Computed values

At the r²SCAN+rVV10 level, rhombohedral Zr3Se5 (R-3m) shows a cell volume per atom of 24.6 Å^3/atom.

According to r²SCAN+U, monoclinic IrV2O5 (Pm) has a cell volume per atom of 10.4 Å^3/atom.

According to r2SCAN meta-GGA, triclinic Cu2TiO4 (P-1) has a cell volume per atom of 11.7 Å^3/atom.

According to r2SCAN meta-GGA, orthorhombic Ti2Si5 (Cmcm) has a cell volume per atom of 15.7 Å^3/atom.

At the r2SCAN meta-GGA level, BaSrIn2Se5 (Cc) shows a cell volume per atom of 33.0 Å^3/atom.

According to r2SCAN meta-GGA, YIn4N5 (P21) has a cell volume per atom of 16.1 Å^3/atom.

According to r²SCAN+rVV10, zincblende LiBr has a cell volume per atom of 24.5 Å^3/atom. In the lab, LiBr (Fm-3m) shows a volume of 20.81 Å³/atom (diffraction).

At the r2SCAN meta-GGA level, trigonal CuGa3O5 (P-3m1) shows a cell volume per atom of 10.6 Å^3/atom.

According to r2SCAN meta-GGA, Nb2V10Au3Hg (Pmmm) has a cell volume per atom of 15.5 Å^3/atom.

According to r²SCAN+rVV10, SnTe (R-3m) has a cell volume per atom of 33.6 Å^3/atom. As measured, SnTe (Fm-3m) has a volume of 31.11 Å³/atom (diffraction).

According to r²SCAN+rVV10, orthorhombic ZrRuP2 (Pbcm) has a cell volume per atom of 16.1 Å^3/atom.

At the r²SCAN+rVV10 level, monoclinic TiSeF8 (P21/c) shows a cell volume per atom of 14.0 Å^3/atom.